crystal; space group; system; theory; remark; result
Zr2TeI2; #194; scheme: MBD-FI, parts: layers; HSE06+TS; -; exfoliation energy in HSE06+TS 28.6 meV/Å²
Ag2CuPS4; #111; -; hybrid DFT (HSE06); -; net magnetic moment 0.00 μB per atom
MgCdZnS3; #9; -; hybrid DFT (HSE06); -; theoretical band gap 3.36 eV
Hf5Ru8Pt15B4 (0001); #187; slab: large; learned potential, on a structure that it relaxed and DFT didn't; -; "adsorption energy of C by a learned potential, on a structure that it relaxed and DFT didn't 2.40 eV; adsorption energy of O by a learned potential, on a structure that it relaxed and DFT didn't 0.22 eV; adsorption energy of C less that of O by a learned potential, on a structure that it relaxed and DFT didn't 2.18 eV"
GdH9C6O9; #4; -; an estimate of Ce³⁺'s light (PBEsol ΔSCF and a learned potential's force constants); -; "estimated Stokes shift of Ce³⁺ 0.56 eV; estimated width of each of Ce³⁺'s two emission bands at 300 K 331 meV"
ScNi3; P-4m2; -; DFT (r2SCAN); -; "largest atomic moment 0.57 μB; magnetisation 0.15 T; size of the spin polarisation at Fermi level 42 %; lead of parallel spins over the best other order 9 meV per magnetic atom"
Na14Cd3Sb4O20; #2; -; hybrid DFT (HSE06); -; theoretical band gap 3.25 eV
Sr5Ag6Hg(AsO4)6; P-1; -; r²SCANh; -; net magnetic moment 0.00 μB per atom
TbYB4 (11-24); #191; -; r²SCAN+rVV10; -; work function 3.16 eV
Cr8Ni3Zn (001); #12; -; DFT (r2SCAN); -; work function 4.42 eV
HfNbN2; #166; V_N⁰ defect; DFT (PBEsol); -; change of the net moment by a vacancy 0.00 μB
BaNi3CoO8; #166; -; r²SCAN+U; the magnetic order is undecided; "largest atomic moment 0.53 μB; magnetisation 0.07 T; size of the spin polarisation at Fermi level 100 %; lead of parallel spins over the best other order 0.8 meV per magnetic atom"
Ru3Al2Ge2; #139; -; DFT (r2SCAN); -; volume 13.8 Å³ per atom
Ti11IrO24; P2; -; r²SCAN+U; -; "shear modulus 98 GPa; Young's modulus 258 GPa"
BiIn2O3F3 (001); #62; -; r²SCAN+rVV10; perhaps lowered by a distortion; surface energy 0.88 J/m²
LaMgCu; #189; -; DFT (r2SCAN); -; "density 5.25 g/cm³; energy above competing phases 9 meV/atom; cohesive energy 3.34 eV/atom; states at Fermi level 0.90 per eV per atom"